Computed values

| Formula | Space group | System | Functional | Remark | Result | experimental value |
|---|---|---|---|---|---|---|
| Li4MnCo3O8 | R-3m | - | optB86b-vdW+U | doubtful: the run may have ended in a false, metastable or unconverged electronic or spin state | maximum site-projected spin moment 3.159 μ_B | - |
| RbCrTi3O8 | Cm | - | PBE+U | - | maximum site-projected spin moment 2.930 μ_B | - |
| Ca2MgNiO6 | P4/mmm | - | BLYP | doubtful | maximum site-projected spin moment 0.416 μ_B | - |
| EuCd2Sb2 | P-3m1 | at a pressure of 6 GPa | r²SCAN | - | maximum site-projected spin moment 6.863 μ_B | - |
| VRuC | Pmma | - | GGA-PBE | - | maximum site-projected spin moment 0.000 μ_B | - |
| BaMnSb2 | I4/mmm | at a pressure of 1.5 GPa | r2SCAN+rVV10 | - | maximum site-projected spin moment 4.068 μ_B | BaMnSb2 (I4/mmm): ordered moment = 3.95 μB (for Mn, at 4 K, by neutron diffraction, on a single crystal) |
| Ba4FeNiO8 | Pc | under biaxial strain of +2.25% in the (001) plane | HSEsol | - | maximum site-projected spin moment 2.975 μ_B | - |
| Ca2LaRuO6 | R-3 | - | r²SCAN | not the ground state | maximum site-projected spin moment 1.642 μ_B | - |
| MnSO4 | Cmcm | - | LDA | - | maximum site-projected spin moment 4.811 μ_B | ordered moment = 4.8 μB (orthorhombic, for Mn, 4.2 K) |
| AgMnF3 | R-3 | - | r²SCAN | - | maximum site-projected spin moment 4.610 μ_B | - |
| Rb2Co3ZrF12 | R-3m | - | PBE+U | - | maximum site-projected spin moment 2.790 μ_B | - |
| VMoSe3Te | P3m1 | - | rev-vdW-DF2 | - | maximum site-projected spin moment 0.768 μ_B | - |
| Ba4La2Fe6O13 | Fmmm | - | r²SCAN | - | maximum site-projected spin moment 3.460 μ_B | - |
| Mn2Ni2OF6 | Fd-3m | - | PBE+U | - | maximum site-projected spin moment 4.680 μ_B | - |
| Sr3CoRuO6 | C2/c | - | r²SCAN | - | maximum site-projected spin moment 2.680 μ_B | - |
| CdCl2-type NiCl2 | - | under biaxial strain of -1% in the (0001) plane | LDA | - | maximum site-projected spin moment 1.349 μ_B; E(ε) − E(0) 1.630 meV per atom; mean in-plane normal stress in the tension-positive convention -1.465 GPa | unstrained NiCl2 (R-3m): ordered moment = 2.11 μB (for Ni) |